LiAgBi2I8 (C2/m, #12) by r²SCAN -> V/N 39.7 Å3/atom
ordered Ta0.5Nb0.5P (Imm2, #44) by PET-OMAD-S (machine-learned potential) -> V/N 15.5 Å3/atom
ordered Mg0.25Zn0.75S (P-43m, #215) by r²SCAN -> V/N 20.3 Å3/atom
Ge (Ia-3) by PET-OMAD-S (machine-learned potential) -> V/N 20.9 Å3/atom [experiment: Ge (Fd-3m): volume = 22.64 Å³/atom (298 K, diffraction)]
In4Sb3As (P-43m) by MACE-MPA-0 (machine-learned potential) -> V/N 34.5 Å3/atom
Ti3TaSi4 (Pmmm, #47) by PET-OMAD-S (machine-learned potential) -> V/N 14.6 Å3/atom
PtCu2Al2 (C2/m) by PET-OMat-S (machine-learned potential) -> V/N 13.6 Å3/atom
hcp palladium by PET-OMAD-S (machine-learned potential) -> V/N 14.6 Å3/atom [experiment: Pd (Fm-3m): volume = 14.71 Å³/atom (diffraction)]
Mn3ReNi8In4 (Pm-3m) by GGA-PBE -> V/N 14.0 Å3/atom
clinopyroxene MgGeO3 (C2/c) by rigid-ion Morse (force field) -> V/N 11.6 Å3/atom [experiment: volume = 10.88 Å³/atom (293 K, diffraction)]
Ga3AsSb2 (P3m1) by CHGNet 0.3.0 (machine-learned potential) -> V/N 27.7 Å3/atom
zinc-blende InP (F-43m) by GGA-PBEsol -> V/N 25.4 Å3/atom [experiment: volume = 25.03 Å³/atom (diffraction)]
MoCrSi2 (P2_1, #4) by GGA-PBEsol -> V/N 13.1 Å3/atom
CaMgO2 (calcium magnesium dioxide) (P4/mmm, #123) by GGA-PBEsol -> V/N 11.7 Å3/atom
Ta2ReMoS8 (Cm) by PBE+D3(BJ) -> V/N 17.6 Å3/atom
Al7P3Sb3As (P1, #1) by PET-OMat-S (machine-learned potential) -> V/N 24.8 Å3/atom
Nb4N5 (I4/m, #87) by PET-OMAD-S (machine-learned potential) -> V/N 11.1 Å3/atom [experiment: volume = 11.28 Å³/atom (diffraction)]
Sc3InN4 (Pm-3m) by PET-OMat-S (machine-learned potential) -> V/N 11.9 Å3/atom
SrPbGe2O6 (P4/mmm) by MACE-MPA-0 (machine-learned potential) -> V/N 11.7 Å3/atom
HfTi2SnO8 (P3m1, #156) by MACE-MPA-0 (machine-learned potential) -> V/N 27.6 Å3/atom
Al2O3 (R3m) by MACE-MPA-0+D3(BJ) (machine-learned potential) -> V/N 9.1 Å3/atom [experiment: Al2O3 (R-3c): volume = 8.49 Å³/atom (diffraction)]
ordered Mg0.5Zn0.5O (P3m1, #156) by AM05 -> V/N 11.9 Å3/atom
GaAlAs2 (Cm) by GGA-PBEsol -> V/N 23.0 Å3/atom
ordered Cs3.5K2.5InAs3 (Pm, #6) by PET-OMat-S (machine-learned potential) -> V/N 42.2 Å3/atom